DFT results

r²SCAN+rVV10 run on 2H-NbSe2 finished: theoretical band gap Eg = 0.00 eV [experiment: band gap 0 eV (a metal, no gap)]
HSE06 run on GeBrF (P21/c) finished: theoretical band gap Eg = 4.19 eV
HSE06 run on LiAuTe (Cmcm) finished: theoretical band gap Eg = 1.82 eV
r²SCAN run on CoRuP2 (Pmn21) finished: theoretical band gap Eg = 0.00 eV